Simulation summary

Crystal & Space group & Case & Theory & Theoretical direct band gap [eV] & measured \\
\hline
strontium sulphide (SrS) & Fm-3m, #225 & lattice fixed to that of SrSe & GGA-PBE & 2.900 & unstrained SrS (NaCl type, Fm-3m): smallest direct gap = 4.83 eV (single crystal, 2 K, direct gap at X point) \\
Cd2Sc2InGaO8 & C2/m, #12 & -3% biaxial (010) strain at constant perpendicular cell length & GGA-PBE & 2.039 & - \\
MgSnO2 & P4/nmm & - & HSE06@PBE & 2.781 & - \\
Hf2IrAgSn2 & R3m & +0.8% uniaxial strain along [1-100] & SCAN & 1.391 & - \\
cesium lead trifluoride (CsPbF3) & Pm-3m, #221 & lattice fixed to that of CsCaF3 & WC & 1.535 & - \\
Cu2PbO2 & C2/c & -2.25% biaxial strain in the (010) plane & HSE & 1.798 & unstrained Cu2PbO2 (C2/c): band gap = 1.7 eV (powder, optical measurement) \\
Al3P2As & P3m1, #156 & [11-20]–[1-100] shear strain: +3.38% & PBE+D3 & 2.252 & - \\
rock-salt silver(I) chloride & - & -1.5% (110) biaxial strain & GGA-PBE & 2.877 & unstrained AgCl (Fm-3m): smallest direct gap = 5.15 eV (single crystal, direct transition at zone centre) \\
BaSrZr2O6 & Amm2, #38 & +1.6% (100) biaxial strain & HSE06@PBE & 5.509 & - \\
GaTe & - & sheet, +1.5% uniaxial strain in its plane, at right angles to a shortest lattice vector & WC & 1.500 & - \\
thenardite (Na2SO4) & Fddd & - & B3LYP & 7.303 & - \\
Li5PS4Cl2 & Amm2, #38 & +1.5% strain applied along the [010] axis & rev-vdW-DF2 & 2.679 & - \\